Simulation summary

PET-OMat-S (machine-learned potential) gives a neutral native Ga interstitial (Ga_i) in trigonal ordered GaAs0.5Sb0.5 (P3m1) (36-atom supercell, referenced to the pure elements) a formation energy E_f of 1.2 eV.

PBE predicts that a (110)-oriented orthorhombic ordered Ge0.5Si0.5O2 surface (C2221) (5.1 Å thick film) has an ionization potential of 8.4 eV.

PET-OMat-S (machine-learned potential) predicts that Na4PdAu3Pb4 (C222) has a heat of formation of -0.3 eV/atom.

HSE06 gives orthorhombic CuAgO (copper silver oxide) (Cmme) (remark: doubtful: it includes the strain energy of another functional's geometry) a ΔE_mix vs. Pn-3m Cu2O and Pn-3m Ag2O of -26.98 meV per atom.

LDA predicts that a nanosheet of r-BN (1L) has a heat of formation of -1.5 eV/atom.

r2SCAN predicts that an O substitutional on N (ON) (site 3 of 3) in orthorhombic ordered Hf0.25Zr0.75N (Pmmm) (1 out of 16) (remark: doubtful: it includes the strain energy of another functional's geometry) has a substitution energy E_sub of -1.3 eV.

r2SCAN gives a neutral Zr vacancy defect (VZr) in rocksalt ZrN (Fm-3m) (in the zirconium-rich limit, using a cell of 32 atoms) (remark: doubtful) a formation energy E_f of 2.9 eV.

r2SCAN gives the (010) surface of CoNiSi2 (Pmc21) (17.2 Å film) a workfunction of 4.2 eV.

PET-OMAD-S (machine-learned potential) predicts that C11b Ti2Pd has an atomic volume of 16 Å³/atom. In the lab, it shows a volume of 16.00 Å³/atom (diffraction).

PBE gives rhombohedral Ag2TiWO6 (silver titanium tungsten oxide) (R3) an atomic volume of 12 Å³/atom.

r2SCAN+rVV10 gives the (11-20) surface of Cs2TiCl3Br3 (R3m) (7.4 Å film) a γ_surf of 0.2 J/m².

PET-MAD-S 1.6 (machine-learned potential) predicts that a neutral Al-on-Cu antisite in PtCuAl3 (P3m1) (30-atom cell, from the pure elements) has a formation energy E_f of 1.2 eV.

PBEsol predicts that a (110)-oriented orthorhombic intermetallic Fe2PtNi surface (Pmmm) (8.5 Å thick film) has a workfunction of 5.1 eV.

PET-OMat-S+D3(BJ) (machine-learned potential) gives an In substitutional on Pb (InPb) in trigonal TiPb2S6 (titanium lead sulfide) (P-3m1) (1 out of 8) a substitution energy E_sub of -0.7 eV.

r2SCAN predicts that rhombohedral KO3Br (R3m) (remark: doubtful) has a c-axis lattice parameter of 8.197 Å. In experiments on it, a = 6.011, c = 8.152 Å.

PBE gives a (11-20)-oriented hexagonal Co2PBr surface (P-6m2) (9.8 Å thick film) a workfunction of 5.4 eV.

TPSS predicts that KNaSiAs2 (C2) has a calculated energy gap of 1.0 eV.

HSE06 gives a (0001)-oriented hexagonal intermetallic MoPb2 surface (P6422) (7.6 Å thick film) a calculated energy gap of 0.0 eV.

HSE06@PBE gives tetragonal ordered AlP0.8As0.2 (I-4) a calculated Eg^dir of 2.657 eV.

PBEsol predicts that Be10HfZr (P6/mmm) has an electronic density of states near the Fermi level (within about 0.4 eV) of 0.247 states/eV per atom.

PET-OMat-S (machine-learned potential) gives a (010)-oriented monoclinic HfPt2Se5Te surface (Cm) (3.8 Å thick film) a γ_surf of 0.4 J/m².

PBE predicts that the (100) surface of CaBeTiPb2 (P4/nmm) (9.0 Å film) has a workfunction of 3.5 eV.

PBE gives a (001) slab of tetragonal NaMgAs (sodium magnesium arsenide) (P4/nmm) (14.4 Å thick film) an ionization potential of 3.0 eV.

PBEsol gives monoclinic ordered Mg0.75Zn0.25SiO3 (C2) a θD from the mean sound velocity of 608.5 K.

LDA predicts that a (100)-oriented monoclinic Ga2O3 surface (6.1 Å thick film) has a calculated energy gap of 1.9 eV. Experimentally, bulk Ga2O3 (β, C2/m) has an optical gap of 4.7 eV (single crystal, (100) face, UV transmission).

PET-OMAD-S (machine-learned potential) gives a neutral Zn-on-Hg antisite in HgZnTe2 (P63mc) (32-atom cell, from the pure elements) a formation energy E_f of -0.6 eV.

PBEsol predicts that a (001)-oriented orthorhombic Sb2O3 surface (Pccn) (8.1 Å thick film) has a mean NN distance of 2.007 Å, a distance between the top and bottom atomic planes of the slab of 7.934 Å and a minimum nearest-neighbour distance of 1.966 Å.

PET-OMat-S (machine-learned potential) gives Cu5Zn2 (C2/m) an atomic volume of 12 Å³/atom.

vdW-DF gives a nanosheet of monoclinic HfTaSSe3 (Cm) (1L) an electronic density of states near the Fermi level (within about 0.2 eV) of 0.355 states/eV per atom.

PBE gives an In substitutional on Si (InSi) in C54 TiSi2 (Fddd) (+2.4% (001) epitaxial strain, dopant fraction 1/24) an electronic density of states near the Fermi level (within about 0.4 eV) of 0.400 states/eV per atom.

PBEsol predicts that a (110)-oriented orthorhombic intermetallic Nb2RhGa surface (Pmmm) (9.3 Å thick film) has an electronic density of states near the Fermi level (within about 0.2 eV) of 0.701 states/eV per atom.

r2SCAN predicts that monoclinic Sn2ZnO3 (tin zinc oxide) (C2/m) (remark: doubtful) has an electron band mass of 0.55 m_0.